DFT results

Compound; Symmetry; System; Method; Remark; Result; measured
wurtzite-stannite Cu₂CdSiSe₄; -; -; HSE06; -; volume 22.8 Å³ per atom; -
trigonal HfZrPtSe₆; P3m1; -; HSEsol; -; calculated band gap 0.51 eV; -
L21 ZrPd₂Al; -; (001) biaxial strain, ε = +3%; HSE06; -; calculated band gap 0.00 eV; unstrained ZrPd2Al (Heusler, Fm-3m): band gap 0 eV (a metal, no gap)
orthorhombic Li₂SiS₃; Cmc2₁; at 2 GPa; r2SCAN+D3(BJ); -; calculated smallest direct gap 3.715 eV; -
CuAu-type CuInSe₂; -; (001) biaxial strain, ε = -3%; r²SCAN; -; "mean lattice thermal conductivity at 300 K 7.650 W/(m K); lattice thermal conductivity across the c axis at 300 K 7.852 W/(m K); lattice thermal conductivity along the c axis at 300 K 7.245 W/(m K); mean lattice thermal conductivity at 300 K with a single isotope of each element 7.717 W/(m K)"; unstrained CuInSe2 (I-42d): thermal conductivity 3.7 W/(m K) (298 K), thermal conductivity 0.086 W/(cm K) (273 K)
orthorhombic W₆B₃C; Amm2; -; MACE-MPA-0 (machine-learned potential); -; formation energy -0.11 eV per atom; -
tetragonal BePbCd₂S₄; I4̄2m; -; PBEsol; -; "mean electronic relative permittivity 7.238; long-wavelength refractive index (mean over directions) 2.690"; -
TiTaSb; I4/mmm; -; HSE03; -; density of states within about 0.2 eV of the Fermi level 0.462 states/eV per atom; -
CdHgZn2Se4; P3m1; +6.75% shear strain between [11-20] and [1-100]; HSE06; -; lowest optical phonon at the zone centre (negative if imaginary) 24.20 cm⁻¹; -
tetragonal TiVSi; P4/nmm; [100] axis strained uniaxially by +2%; HSE06; -; calculated band gap 0.00 eV; -
BaZrWO6; P312; -; PBEsol; -; "elastic constant C13 50.40 GPa; elastic constant C33 89.09 GPa; elastic constant C44 30.42 GPa; Poisson's ratio (Hill average) 0.328; longitudinal speed of sound in a polycrystal 4.797 km/s; transverse speed of sound in a polycrystal 2.428 km/s"; -
monoclinic VWGe₄; C2/m; -; HSE12; -; density of states within about 0.4 eV of the Fermi level 0.262 states/eV per atom; -
cubic ZrWMo₂; Fm3̄m; -; MACE-MPA-0 (machine-learned potential); without LO-TO splitting; highest zone-center phonon frequency 212 cm⁻¹; -
MgAl₂O₄ spinel; Fd3̄m; [110] axis strained uniaxially by +1.6%; HSE12s; -; calculated smallest direct gap 7.459 eV; -
tetragonal ScPt₂Ag; I4/mmm; same cell size and shape as ScPt₂Zn; HSE06; -; calculated band gap 0.00 eV; -
tetragonal KTl₂NbSe₄; I4̄2m; -; TPSS; -; volume 32.1 Å³ per atom; -
cubic NbNiGa; F4̄3m; -; HSE06; -; "lattice constant a 5.696 Å; density 7.956 g/cm³; mean distance to the nearest neighbour 2.466 Å; mean distance from Nb to its 4 nearest neighbours 2.466 Å"; -
trigonal InAl₅As₃P₃; P3m1; (0001) biaxial strain, ε = -3%; PBEsol; -; volume 21.4 Å³ per atom; -
Cs3Bi2Br9; P-3m1; -; r²SCAN; without LO-TO splitting; highest zone-center phonon frequency 190 cm⁻¹; highest zone-centre phonon 191.1 cm⁻¹ (powder, 295 K, Raman scattering)
rhombohedral BaCuGa₂; R3̄m; -; PBEsol; without LO-TO splitting; highest zone-center phonon frequency 198 cm⁻¹; -
ZrTa2MoB4; Pmm2; -; HSE06; -; calculated band gap 0.00 eV; -
InPO4; I41/amd; -; r²SCAN; -; bulk modulus 163 GPa; InPO4 (Cmcm): bulk modulus 97 GPa (powder, synchrotron XRD in a diamond anvil cell)
orthorhombic ordered W₀.₅Mo₀.₅Pt; Pmmm; -; HSE06; -; lowest optical phonon at the zone centre (negative if imaginary) 98.24 cm⁻¹; -
La2YGe; P4/mmm; -; PBEsol; -; lowest optical phonon at the zone centre (negative if imaginary) 56.39 cm⁻¹; -
tetragonal Hg₂GeSiAs₄; I4̄; [001] axis strained uniaxially by +1%; PBEsol+D3; -; "energy relative to the unstrained cell 0.323 meV/atom; uniaxial stress, positive in tension 0.471 GPa"; -
trigonal In₃AlN₃P; P3m1; -; MACE-MPA-0 (machine-learned potential); -; formation energy -0.19 eV per atom; -
monoclinic MgCd₂Se₃; Cc; -; HSE06; -; "highest zone-centre vibration of the computed cell 283.2 cm⁻¹; energy of mixing from CdSe and MgSe in the F-43m structure 1.300 meV/atom"; -
hexagonal ZrPd₂Zn; P6₃/mmc; -; r²SCAN; -; "density 9.055 g/cm³; mean distance to the nearest neighbour 2.644 Å; lattice constant a 4.278 Å; lattice constant c 8.549 Å; mean distance from the Zn site to its 6 nearest neighbours 2.581 Å"; -
hexagonal NaGeSb; P6₃mc; (0001) biaxial strain, ε = -1%; HSEsol+SOC; -; calculated band gap 0.47 eV; -
orthorhombic Y₂S₂Se; Immm; -; PET-OMAD-S (machine-learned potential); -; bulk modulus 53 GPa; -
tetragonal CoAuP; P4/nmm; -; HISS+SOC; -; calculated band gap 0.00 eV; -
triclinic CdHg₅S₂Se₄; P1; (001) biaxial strain, ε∥ = +1%, ε⊥ = 0; Stillinger-Weber (force field); -; "energy relative to the unstrained cell 2.131 meV/atom; mean in-plane stress, positive in tension 1.251 GPa"; -